NiIn2 in I4/mmm / RPBE / calculated band gap E_g: 0.00 eV
wurtzite ZnO in P63mc, +0.75% biaxial strain in the (0001) plane / HSE06@PBE / calculated band gap E_g: 2.58 eV; vs observed: unstrained ZnO (wurtzite, P63mc): band gap = 3.2 eV
WSnO5 in Pmc2_1, orthorhombic, uniaxially strained by -2% along [001] / HSE06@PBE / calculated band gap E_g: 3.34 eV
AsI3 in R-3, rhombohedral, P = 1 GPa / B3PW91 / calculated band gap E_g: 3.09 eV; vs observed: AsI3 (R-3) at ambient pressure: band gap = 2.08 eV (293 K, indirect, optical absorption)
AgLaOS in P3m1, trigonal, shear strain of +4.5% between the [1-100] and [0001] directions / PBE+D3(BJ) / calculated band gap E_g: 0.19 eV
ordered AlP0.5As0.5 in P-4m2, tetragonal, in the Ga2PAs lattice / DFT-LDA / calculated band gap E_g: 1.30 eV
TiZrSr2O6 in P4/mmm, tetragonal, P = 5 GPa / PBE0 / calculated band gap E_g: 4.62 eV
Ti2CN in P4/mmm, tetragonal, (001) in-plane biaxial strain of +1% / DFT (PBEsol) / calculated band gap E_g: 0.00 eV
PdTiSi2 in Pmc2_1, orthorhombic, (100) in-plane biaxial strain of +1%, no out-of-plane cell relaxation / RPBE / calculated band gap E_g: 0.00 eV
AcBr3 in P6_3/m, hexagonal / r2SCAN+D4 / calculated band gap E_g: 4.60 eV
Ge5Si in P-3m1, trigonal, (0001) in-plane biaxial strain of -2% / r2SCANh / calculated band gap E_g: 0.70 eV
ordered CoGe0.25Si0.75 in P2_1, monoclinic, P = 10 GPa / r2SCAN meta-GGA / calculated band gap E_g: 0.00 eV
ordered Mg0.5Zn0.5O in P3m1, trigonal, uniaxially strained by -1% along [0001] / HSE06@PBE / calculated band gap E_g: 3.61 eV; vs observed: Mg0.5Zn0.5O (alloy): band gap = 4.5 eV (film)
GeSi2 in Cm / HSE06 hybrid DFT / calculated band gap E_g: 0.99 eV
HgS in P3121, at 1 GPa / DFT (PBEsol) / calculated band gap E_g: 0.00 eV; vs observed: HgS (P3221) at ambient pressure: band gap = 2.0 eV
ordered Si0.5Ge2.5N4 in Pm, monoclinic, (001) in-plane biaxial strain of +3% / r2SCAN meta-GGA / calculated band gap E_g: 2.51 eV
Ag2Li in P2/m, monoclinic, uniaxially strained by +1% along [010] / DFT-LDA / calculated band gap E_g: 0.00 eV
InAlAs2 in P-6m2 / PW91 / calculated band gap E_g: 0.00 eV
TiO2-II in Pbcn, orthorhombic, uniaxially strained by +0.8% along [001] / DFT (PBEsol) / calculated band gap E_g: 2.58 eV; vs observed: TiO2 (Pbcn): band gap = 3.18 eV (powder, nanostructure, valence-loss EELS and UV-VIS diffuse reflectance)
AlSb in F-43m, cubic / HSE06@PBE / calculated band gap E_g: 1.78 eV; vs observed: band gap = 1.6 eV (sphalerite, 298 K)
Hf5S8Se2 in P-3m1 / PBE0@PBE / calculated band gap E_g: 1.90 eV; vs observed: HfS1.6Se0.4 (alloy, P-3m1): band gap = 1.73 eV (300 K, optical absorption edge)
NbPb2ScO6 in Amm2, orthorhombic / HSEsol / calculated band gap E_g: 3.81 eV; vs observed: NbPb2ScO6 (alloy, Pm-3m): band gap = 3.2 eV (optical absorption edge)
W2V2CN3 in Pmm2, orthorhombic, (001) in-plane biaxial strain of +2%, no out-of-plane cell relaxation / r2SCAN meta-GGA / calculated band gap E_g: 0.00 eV
GaP in F-43m, cubic, in the InP lattice / HSE06 hybrid DFT / calculated band gap E_g: 0.36 eV; vs observed: unstrained GaP (zinc-blende, F-43m): band gap = 2.3 eV (indirect)